First-principles data

GGA-PBEsol gives Al4AsBi3 (P-4m2) an average volume per atom of 29.5 Å³/atom.
PET-OMAD-S (machine-learned potential) gives gamma-Mg2SiO4 an average volume per atom of 9.4 Å³/atom. As measured, it has a volume of 9.36 Å³/atom (diffraction).
GGA-PBE gives A15 Mo3Al (Pm-3n) an average volume per atom of 15.3 Å³/atom.
r²SCAN gives Ti3AlGe (Pm-3m) an average volume per atom of 20.1 Å³/atom.
MACE-MPA-0+D3(BJ) (machine-learned potential) gives wurtzite AlN (P63mc) (P = 1.5 GPa) an average volume per atom of 10.3 Å³/atom. Experimentally, AlN (P63mc) at ambient pressure has a volume of 10.43 Å³/atom (diffraction).
GGA-PBE gives InBN2 (P-4m2) (ε_biax = +1% in the (001) plane) an average volume per atom of 10.4 Å³/atom.
EAM (force field) gives Cu (Fm-3m) (+1% [111] uniaxial strain) an average volume per atom of 11.9 Å³/atom. Experiment gives unstrained Cu (Fm-3m) a volume of 11.60 Å³/atom (diffraction).
LDA gives ThCr2Si2-type Co2ScSi2 an average volume per atom of 13.0 Å³/atom.